Computed values

According to vdW-DF3-opt1, Ni2ZrHfGe2 (space group Pmn2_1) (remark: doubtful: the average over energy may be far from the value at the Fermi level itself, and can even change the other way) has a density of states within about 0.4 eV of the Fermi level of 0.444 states/eV per atom. According to PET-OMat-S (machine-learned potential), Ga3InN4 (space group Pmm2) has a bulk modulus of 150 GPa. At the HSE06+D3 level, BiGaS (space group C2/m) ((100) plane strained biaxially by +0.5%) shows a volume of 28.0 Å³/atom. At the OFR2 level, PtRuHf2 (space group Pmmm) (remark: doubtful: it includes the strain energy of another functional's geometry) shows an energy of formation of -0.83 eV/atom. Experimentally, unstrained TiSrO3 (cubic perovskite) has a smallest direct gap of 3.75 eV (Γ-Γ). According to DD-r2SCANH, TiSrO3 (space group Amm2) (at the lattice parameters of BaTiO3) has a calculated smallest direct gap of 4.876 eV. According to r2SCAN+rVV10, FeCo3Ge (space group Cmcm) has a net moment of 1.51 μB/atom. Measurements on unstrained AlMn2B2 (Cmmm) find an ordered moment of 0.71 μB (for Mn, 1.6 K, neutron powder diffraction). According to r²SCAN, AlMn2B2 MAB phase (ε = +2% along [001], all other strain components zero) has a density of states within about 0.2 eV of the Fermi level of 0.362 states/eV per atom, a spin polarisation near the Fermi level of 78.31 %, a largest spin moment on one atom of 0.554 μB, an energy relative to the unstrained cell of 5.525 meV/atom and a uniaxial stress, positive in tension of 9.247 GPa. According to r2SCAN+D3(BJ), C3H3BrN2O3 (space group P2_1/m) has a bulk modulus of 12 GPa. According to HSE06, AlNiCl6 (space group C2/m) has a calculated band gap of 0.98 eV. According to WC, Pt4CaSrSb4 (space group P4mm) ((001) plane strained biaxially by +1.5%) (remark: doubtful) has a density of states within about 0.2 eV of the Fermi level of 0.504 states/eV per atom. According to HSE06+D3, Sb4TeSe3Br4 (space group P3m1) has a volume of 31.4 Å³/atom. At the HISS level, Ge2H12Ga2N2 (space group P2_1/c) shows a calculated smallest direct gap of 5.136 eV and a hole mass (harmonic mean over directions) of 1.358 m_e.